orthorhombic InCuAg2 in No. 47 by PET-OMat-S (machine-learned potential) (remark: doubtful; without LO-TO splitting) -> highest zone-center phonon 159 cm⁻¹
L12 AgPt3 in No. 221, +1.6% [001] uniaxial strain by DFT (PBEsol) (remark: without LO-TO splitting) -> highest zone-center phonon 205 cm⁻¹
rhombohedral Ga4HgSb4Te in No. 160, +2% strain along [11-20], no Poisson relaxation by PET-OMat-S (machine-learned potential) (remark: without LO-TO splitting) -> highest zone-center phonon 204 cm⁻¹
AgSbF6 in R-3, at 3 GPa by hybrid DFT (HSE06) (remark: without LO-TO splitting) -> highest zone-center phonon 654 cm⁻¹
rhombohedral SnGa2MgO6 in No. 146 by DFT (r2SCAN) (remark: without LO-TO splitting) -> highest zone-center phonon 676 cm⁻¹
rhombohedral BiMgCaBr in No. 166 by HSE06+D3 (remark: without LO-TO splitting) -> highest zone-center phonon 254 cm⁻¹
tetragonal ZnAu2Pd in No. 119, in the unit cell of NiAu2Zn by DFT (r2SCAN) (remark: without LO-TO splitting) -> highest zone-center phonon 199 cm⁻¹
WC-type ZrSe by DFT (r2SCAN) (remark: without LO-TO splitting) -> highest zone-center phonon 235 cm⁻¹
trigonal Ca2SCl2 in No. 164 by PET-OMat-S+D3(BJ) (machine-learned potential) (remark: without LO-TO splitting) -> highest zone-center phonon 291 cm⁻¹
Cd4Zn3S5Te2 in R3m, at 1.5 GPa by DFT (PBEsol) (remark: without LO-TO splitting) -> highest zone-center phonon 327 cm⁻¹
orthorhombic Zn3Se2Te in No. 44 by hybrid DFT (HSE06) (remark: without LO-TO splitting) -> highest zone-center phonon 213 cm⁻¹
NbW2 in C2/m by PET-OMat-S (machine-learned potential) (remark: without LO-TO splitting) -> highest zone-center phonon 254 cm⁻¹
trigonal AuBa2 in No. 164 by hybrid DFT (HSE06) (remark: without LO-TO splitting) -> highest zone-center phonon 82 cm⁻¹
Ta4Pd in Fmmm by DFT (r2SCAN) (remark: without LO-TO splitting) -> highest zone-center phonon 181 cm⁻¹
tetragonal ordered Ga0.75Al0.25N in No. 121, -4.5% strain along [001], no Poisson relaxation by DFT (PBEsol) (remark: without LO-TO splitting) -> highest zone-center phonon 749 cm⁻¹
orthorhombic AgLuOS in No. 67, in the unit cell of LuAuOS by DFT (PBEsol) (remark: without LO-TO splitting) -> highest zone-center phonon 525 cm⁻¹
ZnCd4S2Se3 in R3m, +2% biaxial strain in the (0001) plane, other dimensions held by DFT (PBEsol) (remark: without LO-TO splitting) -> highest zone-center phonon 279 cm⁻¹
Ni2SiO4 spinel by Hartree-Fock (remark: without LO-TO splitting) -> highest zone-center phonon 907 cm⁻¹; vs experimental value: highest zone-centre phonon = 849 cm⁻¹ (spinel, Raman)
chalcopyrite AlCuSe2, +1.5% [110] uniaxial strain by DFT (LDA) (remark: without LO-TO splitting) -> highest zone-center phonon 361 cm⁻¹
rhombohedral KFrI2 in No. 166, (0001) plane strained biaxially by -3% by DFT (r2SCAN) (remark: without LO-TO splitting) -> highest zone-center phonon 112 cm⁻¹
tetragonal PtNb2 in No. 140, biaxially strained by +1.6% in the (001) plane, cell otherwise fixed by hybrid DFT (HSE06) (remark: without LO-TO splitting) -> highest zone-center phonon 268 cm⁻¹
orthorhombic NiV5 in No. 65, external pressure of 6 GPa by MEAM (force field) (remark: without LO-TO splitting) -> highest zone-center phonon 348 cm⁻¹
orthorhombic ordered MgS0.6Se0.2Te0.2 in No. 44, shear strain of +6.75% between the [100] and [010] directions by DFT (r2SCAN) (remark: without LO-TO splitting) -> highest zone-center phonon 381 cm⁻¹
monoclinic Mg2SrBa2Sb4 in No. 12 by PET-OMAD-S (machine-learned potential) (remark: without LO-TO splitting) -> highest zone-center phonon 234 cm⁻¹